Q: What does r²SCAN give for HfAuIn (F-43m)?
A: The calculated smallest valence-to-conduction band gap at the same k-point is 1.042 eV.

Q: What does r²SCAN give for MgY2Li (P4mm, No. 99)?
A: The crystallographic density Dx is 3.182 g/cm^3, the ⟨dNN⟩ is 3.181 Å, the length of lattice vector a is 3.778 Å, the c-axis length is 7.644 Å and the Li-site bond length averaged over the 13 nearest neighbours is 3.384 Å.

Task: estimate the PET-OMAD-S (machine-learned potential) result for InBNP (P3m1, No. 156).
Answer: minimum optical phonon frequency ω_min at the Γ point (imaginary modes negative) 121.0 1/cm

Task: estimate the r²SCAN+rVV10 result for YAlF6 (Fm-3m, No. 225).
Answer: mean atomic volume 15.6 Å³/atom

Task: estimate the BEEF-vdW result for NiAlH6 (R-3) (remark: doubtful: it relaxed to a cell whose proportions differ from the given one's by over 8%).
Answer: density of states within about 0.2 eV of the Fermi energy 0.178 states/eV per atom

Task: estimate the HSE06 result for CdZn5Te6 (R3m, No. 160).
Answer: calculated smallest valence-to-conduction band gap at the same k-point 1.894 eV and mh* (harmonic average over directions) 0.349 m₀

Task: estimate the PET-OMAD-S (machine-learned potential) result for α-quartz silicon(IV) oxide (P3221, No. 154).
Answer: mean atomic volume 12.9 Å³/atom
As measured, it has a volume of 12.62 Å³/atom (diffraction).

Task: estimate the r²SCAN0 result for SrV2O6 (strontium metavanadate) (C2/m, No. 12) (+1.6% (010) biaxial strain).
Answer: calculated smallest valence-to-conduction band gap at the same k-point 5.287 eV

Task: estimate the PBEsol result for Ca2NiPtIn4 (Amm2, No. 38).
Answer: density of states within about 0.2 eV of the Fermi energy 0.421 states/eV per atom, GH 33.20 GPa, VRH Young's modulus 86.16 GPa, ν_VRH 0.298, longitudinal wave speed cL in a polycrystal 3.877 km s⁻¹ and speed of sound (shear waves, polycrystal) 2.081 km s⁻¹

Q: What does evGW0@r²SCAN give for BaSrSb2O4Cl2 (Amm2, No. 38)?
A: The calculated band-gap energy is 4.88 eV.

Task: estimate the SOGGA result for Sn5GeSi3C (Cm, No. 8) (-3% (001) biaxial strain).
Answer: density of states within about 0.2 eV of the Fermi energy 0.077 states/eV per atom, total energy per atom referenced to zero strain 16.37 meV atom⁻¹ and average in-plane stress (tensile positive) -3.615 GPa

Q: What does LDA give for In2AlGaSSe3 (Cm)?
A: The mean atomic volume is 25.1 Å³/atom.

Task: estimate the r²SCAN result for ordered Sn0.375Ge0.25Si0.375 (P3m1, No. 156).
Answer: density of states within about 0.2 eV of the Fermi energy 0.147 states/eV per atom

Task: estimate the PBEsol result for RbCdTlCl6 (P312, No. 149) (remark: without LO-TO splitting).
Answer: highest Γ-point phonon frequency 243 1/cm

Q: What does HSE06 give for K2GaCoO4 (Pm, No. 6)?
A: The mean atomic volume is 17.9 Å³/atom.

Q: What does r²SCAN give for InGa3SbAs3 (Pm, No. 6)?
A: The mean atomic volume is 25.6 Å³/atom.

Task: estimate the MACE-MPA-0 (machine-learned potential) result for MnAl (manganese aluminum) (P4/mmm, No. 123) (under an applied pressure of 10 GPa) (remark: without LO-TO splitting).
Answer: highest Γ-point phonon frequency 312 1/cm

Task: estimate the PBEsol result for In3Ga3AlSb7 (R3m, No. 160).
Answer: ΔEf -0.08 eV atom⁻¹

Q: What does PET-OMAD-S (machine-learned potential) give for ordered Sn0.25Ge0.125Si0.625 (Cmm2, No. 35)?
A: The bulk modulus B is 69 GPa.

Task: estimate the LDA result for CaY2AlO (P4/mmm, No. 123).
Answer: ΔEf -1.57 eV atom⁻¹

Task: estimate the PBEsol result for VNb5N3 (Cm, No. 8).
Answer: calculated band-gap energy 0.00 eV

Task: estimate the HSE06 result for ZrAu2Zn (Fm-3m, No. 225).
Answer: calculated band-gap energy 0.00 eV

Task: estimate the optB88-vdW result for Mg2Cd3Te5 (I-4m2) (+2.4% uniaxial strain along [100]).
Answer: calculated band-gap energy 1.11 eV
When Cd0.6Mg0.4Te (alloy, F-43m) is measured, the band gap is 2.35 eV (film, 5 K).

Q: What does r²SCAN give for wurtzite beryllium telluride ((0001) in-plane biaxial strain of +2.4%, no out-of-plane cell relaxation)?
A: The total energy per atom referenced to zero strain is 11.86 meV atom⁻¹ and the average in-plane stress (tensile positive) is 3.326 GPa.